Q: What does PBE give for trigonal ordered Cd0.5Hg0.5Te in P3m1 (P3m1 order with 25% unlike pairs)?
A: The theoretical VBM–CBM gap is 0.00 eV.

Task: estimate the HSE06@PBE result for tetragonal NaLaZr2O6 in I-42m.
Answer: theoretical VBM–CBM gap 5.66 eV

Q: What does LDA give for rhombohedral AlBN2 in R3m (+0.5% biaxial strain in the (0001) plane)?
A: The theoretical VBM–CBM gap is 3.08 eV.

Task: estimate the PBEsol result for monoclinic YScTa2O8 in P2 (+1% biaxial strain in the (001) plane).
Answer: theoretical VBM–CBM gap 4.11 eV

Q: What does HSE06 give for RbScTiO4 in I4mm?
A: The theoretical VBM–CBM gap is 3.69 eV.

Task: estimate the PBE result for orthorhombic Fe3Co2Ni in Cmmm (-1.5% uniaxial strain along [010], other dimensions held).
Answer: theoretical VBM–CBM gap 0.00 eV

As measured, Pt0.5Ni0.5 (alloy, disordered fcc, Fm-3m) has a band gap of 0 eV (a metal, no gap).
Q: What does revPBE give for cubic NiPt in Pm-3m?
A: The theoretical VBM–CBM gap is 0.00 eV.

As measured, unstrained BaTiO3 (P4mm) has a band gap of 3.05 eV (ceramic, 298 K).
Task: estimate the HSEsol result for orthorhombic BaTiO3 in Amm2 (-3% biaxial strain in the (010) plane).
Answer: theoretical VBM–CBM gap 3.67 eV

Q: What does optB86b-vdW give for trigonal Cd2OS in P3m1 (+3.6% biaxial strain in the (0001) plane)?
A: The theoretical VBM–CBM gap is 0.00 eV.

Task: estimate the LDA result for orthorhombic ordered Sn0.125Si0.375Ge0.5 in Amm2 (-1% biaxial strain in the (010) plane).
Answer: theoretical VBM–CBM gap 0.00 eV

Task: estimate the HSE06 result for monoclinic CSn2N4 in Pm.
Answer: theoretical VBM–CBM gap 0.99 eV

Task: estimate the AM05 result for trigonal Ga2CO in P3m1.
Answer: theoretical VBM–CBM gap 0.00 eV

Task: estimate the PBE+D3 result for trigonal Al4Te2SeS in P3m1.
Answer: theoretical VBM–CBM gap 0.88 eV

Q: What does PBE give for orthorhombic WRuIr2 in Pmm2 (+2% uniaxial strain along [001])?
A: The theoretical VBM–CBM gap is 0.00 eV.

Task: estimate the HSE06 result for a two-dimensional crystal of Pt3SSe5.
Answer: theoretical VBM–CBM gap 2.09 eV

In experiments on CdTe (wurtzite, P63mc), the band gap is 1.53 eV (nanostructure, micro-photoluminescence).
Q: What does PBE0@PBE give for wurtzite CdTe in P63mc?
A: The theoretical VBM–CBM gap is 1.99 eV.

Q: What does HSE06 give for monoclinic K3GaTe3 in P2_1/c?
A: The theoretical VBM–CBM gap is 2.49 eV.

Task: estimate the PBEsol result for a sheet of Pt2SeTe.
Answer: theoretical VBM–CBM gap 0.00 eV

Measurements on unstrained CdGa2Se4 (I-4) find a band gap of 2.43 eV.
Q: What does r2SCAN give for defect chalcopyrite CdGa2Se4 in I-4 (-2% biaxial strain in the (001) plane)?
A: The theoretical VBM–CBM gap is 1.93 eV.

Task: estimate the r2SCAN+rVV10 result for Cs4HgCdTe2 in R-3m (+2% biaxial strain in the (0001) plane) (remark: doubtful: the k-points may have missed a band edge, or a crossing of bands).
Answer: theoretical VBM–CBM gap 1.93 eV

Task: estimate the rev-vdW-DF2 result for cubic double perovskite Cs2InBiBr6.
Answer: theoretical VBM–CBM gap 0.44 eV

Task: estimate the HSE06 result for Sn2GeSiO8 in C2/m.
Answer: theoretical VBM–CBM gap 3.59 eV

Task: estimate the r2SCAN+D3(BJ) result for tetragonal LaAl4 in I4/mmm.
Answer: theoretical VBM–CBM gap 0.00 eV

Q: What does PBE give for tetragonal InAgSi2O6 in I-42m (at 12 GPa)?
A: The theoretical VBM–CBM gap is 0.35 eV.